With PBEsol, we obtain for Pb2CaAsBr2Cl in P4/mmm (on the lattice of Pb2CaSbBr2Cl) a lowest optical phonon at the zone centre (negative if imaginary) of -66.38 cm⁻¹.
With r²SCAN, we obtain for ScPt2In in I-4m2, no. 119 a computed band gap of 0.00 eV.
With MACE-MPA-0 (machine-learned potential), we obtain for Ag3H2F in Immm, no. 71 (P = 1.5 GPa) (remark: without LO-TO splitting) a highest zone-center phonon of 743 cm-1.
Calculations on ordered Mg0.2Cd0.4Zn0.4Se in Imm2, no. 44 with HSE06 yield a computed smallest direct gap of 2.138 eV.
With r²SCAN, we obtain for SnGe in P-3m1 (at 2 GPa) (remark: without LO-TO splitting) a highest zone-center phonon of 247 cm-1.
Calculations on Ba2PbV6O18 in C222, no. 21 with HSE06 yield a highest zone-centre vibration of the computed cell of 1033 cm⁻¹.
With HSE06, we obtain for Ba2HfSe4 in I4/mmm, no. 139 a lattice constant a of 5.149 Å, a lattice constant c of 16.35 Å, a density of 5.892 g/cm³ and a mean distance to the nearest neighbour of 2.778 Å.
With DD-r2SCANH, we obtain for LuSc3O6 in R3, no. 146 (keeping the LaSc3O6 lattice) a computed band gap of 6.85 eV.
Calculations on W8Pd in I4/mmm with PBEsol yield a volume of 15.7 Å³/atom.
With LDA, we obtain for Ag3BiTe4 in C2/m, no. 12 a computed band gap of 0.00 eV.
With r²SCAN, we obtain for B2CO in I-42d (at 5 GPa) a static dielectric constant of 12.2.
Calculations on YPt2Ag3 in Imm2 with PBEsol (remark: without LO-TO splitting) yield a highest zone-center phonon of 286 cm-1.
Calculations on PdCu4Bi in F-43m, no. 216 with HSE06 (remark: without LO-TO splitting) yield a highest zone-center phonon of 282 cm-1.
With PBEsol, we obtain for FeAuF6 in R-3, no. 148 ((10-10) biaxial strain, ε_∥ = +1.6%, ε_⊥ = 0) a magnetic moment of 0.38 μB/atom.
With WC, we obtain for thortveitite-type lutetium pyrosilicate a volume of 12.5 Å³/atom. As measured, it has a volume of 12.51 Å³/atom (293 K, diffraction).
With rVV10, we obtain for Te4O4SeS3 in Cm, no. 8 a bulk modulus of 32 GPa.